Calculated properties

## Ta3Nb3C2As4 in P-3m1
LDA results
remark: doubtful: it includes the strain energy of another functional's geometry
formation energy from the elements: -0.32 eV atom⁻¹

## Al4P3N in P-43m
PBE results
remark: doubtful
static relative permittivity: 11.8

## Fe3AsO7 in R3m
CHGNet 0.3.0 (machine-learned potential) results
lowest optical-branch frequency at the BZ center (negative for an imaginary mode): -69.09 cm-1

## PtCo2Si6 in Immm
PET-OMat-S (machine-learned potential) results
lowest optical-branch frequency at the BZ center (negative for an imaginary mode): 96.62 cm-1

## InGaAlSb3 in P3m1
PBEsol results
bulk elastic modulus: 48 GPa

## Cd3Se2Te in P-3m1
PET-OMat-S (machine-learned potential) results
volume: 25.4 Å3/atom

## 15R-zinc sulfide
PBE results
hole conductivity effective mass (directional harmonic mean): 0.396 mₑ
expt.: ZnS (phase not stated): hole mass 0.58 m_e (300 K, zincblende and wurtzite not distinguished)

## PbHgS2 in P3m1
PBEsol+U results
volume: 29.6 Å3/atom

## Pt2GeSi in P21/m
PBE results
remark: doubtful: it includes the strain energy of another functional's geometry
formation energy from the elements: -0.56 eV atom⁻¹

## Zn5S4Se in R3m
PBEsol results
formation energy from the elements: -0.78 eV atom⁻¹

## SbGaSe2Te in Cm, [001] axis strained by +3.6%, remaining dimensions unchanged
PBE+D3(BJ) results
strain energy Es: 7.071 meV per atom
uniaxial tensile stress (negative in compression): 2.479 GPa

## Ge2SbGaTe5 in P3m1, -1% isotropic strain within the (0001) plane
rev-vdW-DF2 results
volume: 28.1 Å3/atom

## La5YO9 in Cm, -3.6% isotropic strain within the (010) plane
PBEsol results
largest O–ligand distance in the first coordination shell: 3.135 Å
strain perpendicular to the (010) plane: 3.784 %

## CuAu-ordered Ga2PAs
PBE+D3 results
effective mass of electrons: 0.06 mₑ

## tetragonal calcium titanate in I4/mcm
TPSS results
remark: doubtful: it includes the strain energy of another functional's geometry
structural energy difference relative to the Cmcm form: 5.88 meV per atom

## AuCu3-type ScPd3
PBEsol results
mass density: 9.858 g/cm³
avg. NN distance rNN: 2.789 Å
length of lattice vector a: 3.944 Å
mean bond length between the Pd site and its 12 nearest neighbours: 2.789 Å
expt.: a = 3.982 Å (diffraction)

## SnHfGe2 in R3m
PBE results
volume: 29.5 Å3/atom

## cobalt monogermanide in R-3m
PBEsol results
net magnetization: 0.12 μ_B/atom

## zirconium germanate in I-4m2, at a pressure of 4 GPa
PET-OMat-S (machine-learned potential) results
volume: 12.5 Å3/atom
expt.: ZrGeO4 (I41/a) at ambient pressure: volume 10.41 Å³/atom (diffraction)

## cubic perovskite lead zirconate
LDA results
calculated band-gap energy: 2.32 eV

## Ti2MoNbRu4 in Pmmm, -1.2% biaxial strain in the (100) plane
PBE results
volume: 14.8 Å3/atom

## KP2 in Fd-3m
r2SCAN results
calculated band-gap energy: 0.00 eV

## YAl4GaN6 in P3m1
r2SCAN+rVV10 results
remark: doubtful
effective mass of electrons: 0.38 mₑ

## Cs2CuInI6 in Fm-3m
PBE results
lowest optical-branch frequency at the BZ center (negative for an imaginary mode): -26.94 cm-1

## Ge3C in P-4m2
PBE results
remark: without LO-TO splitting
highest Γ-point phonon frequency: 536 cm-1

## ZrTa in P-3m1
rSCAN results
volume: 20.5 Å3/atom

## Ge2Bi2Te5 in Cm, -2% isotropic strain within the (010) plane
PBEsol results
length of lattice vector a: 13.28 Å
b: 6.107 Å
cell length c: 9.374 Å
mass density: 7.359 g/cm³
avg. NN distance rNN: 2.869 Å
shortest Te–neighbor distance in the first coordination shell: 2.751 Å
expt.: unstrained Ge2Bi2Te5 (trigonal, P-3m1): density 7.28 g/cm³ (87 K, calculated from lattice parameters)

## rutile GeO2 in P42/mnm, at 3 GPa
PBE+SOC results
hole conductivity effective mass (directional harmonic mean): 1.304 mₑ

## sodium lanthanum titanate in Fm-3m, cell parameters taken from NaLaHf2O6
HSE06 results
calculated Eg^dir: 2.833 eV

## SnMgO2 in P2_1/m
PBEsol results
volume: 15.9 Å3/atom

## Na2CrO2 in Immm
PBE results
formation energy from the elements: -1.40 eV atom⁻¹

## In3AsSb2 in I-4m2, +0.75% isotropic strain within the (001) plane
PET-MAD-S 1.6 (machine-learned potential) results
lowest optical-branch frequency at the BZ center (negative for an imaginary mode): 43.52 cm-1